Calculated properties

crystal; symmetry; case; theory; computed minimum direct band gap [eV]; experiment
monoclinic Sc₂TiSiO₇ (0 1 0) surface; Cm; 8.6 Å thick; PBE; 3.975; -
alpha-quartz GeO2; P3121; (0001) surface, 7.7 Å film; HSE06; 4.267; bulk GeO2 (hexagonal, quartz type, P3121): band gap 6.6 eV
trigonal MgCdS₂ (112̄0) surface; P3m1; 8.2 Å thick; PW91; 2.433; -
ScAlN₂; -; (112̄0) thin film, ~8 Å thick ({110} of the parent cubic lattice); HSE06; 2.013; -
rhombohedral NaBiS₂ (112̄0) surface; R3̄m; 4.0 Å thick; HSE06; 3.360; NaBiS2 (alloy, Fm-3m): band gap 1.4 eV (nanostructure, optical absorption)
GeSiC2; R3m; (11-20) surface, 4.7 Å film, hydrogen-capped; HSE06@PBE; 3.887; -
trigonal SnO₂ (0001) surface; P3₂21; 10.4 Å thick; r²SCAN+rVV10; 2.258; SnO2 (P42/mnm): band gap 3.5 eV (n-type electrode)
cubic CaCl₂ (1 1 1) surface; Fm3̄m; 7.6 Å thick; HSE06@PBE; 6.820; bulk CaCl2 (Pnnm): band gap 10.5 eV (single crystal, XPS and quantum yield)
monoclinic InAl₃As₄ (0 1 0) surface; Cm; 8.2 Å thick; PBEsol; 1.637; -
anatase TiO₂ (1 1 0) surface; I4₁/amd; 6.7 Å thick; HSE06; 3.691; bulk TiO2 (anatase, I41/amd): smallest direct gap 3.5 eV
trigonal Mg₂ZnO₃ (112̄0) surface; P3̄m1; 6.0 Å thick; HSE06; 2.835; -
rhombohedral LaOF; R-3m; (0001) surface, 20.1 Å film; PW91; 4.073; -